First-principles data

B1 niobium carbide was studied in PBEsol, where its atomic volume equals 11.0 Å3/atom. As measured, it has a volume of 11.16 Å³/atom (diffraction).
A 2D sheet of niobium disulfide was studied in WC, where its density of states N(E) averaged over approximately E_F ± 0.2 eV equals 0.843 states/eV per atom.
NaP2BiSe6 in #4 (+1% biaxial strain in the (001) plane, other dimensions held) was studied in PBE, where its calculated smallest direct gap equals 1.798 eV.
Ta2ScLaO8 in #8 (+1.5% biaxial strain in the (001) plane) was studied in MACE-MPA-0+D3(BJ) (machine-learned potential), where its atomic volume equals 13.8 Å3/atom.
In4CN3 in #221 was studied in TPSS, where its atomic volume equals 13.1 Å3/atom.
RbN2 in #139 (+1.5% biaxial strain in the (100) plane, other dimensions held) was studied in PET-OMat-S (machine-learned potential) (remark: without LO-TO splitting), where its highest-frequency Γ mode without LO–TO splitting equals 1932 cm⁻¹.
Within LDA, LuBiSc2O6 in P4/mmm is found to have an atomic volume of 12.3 Å3/atom.
A sheet of GaSbSeTe2 was studied in HSE06, where its electron affinity χ equals 4.17 eV.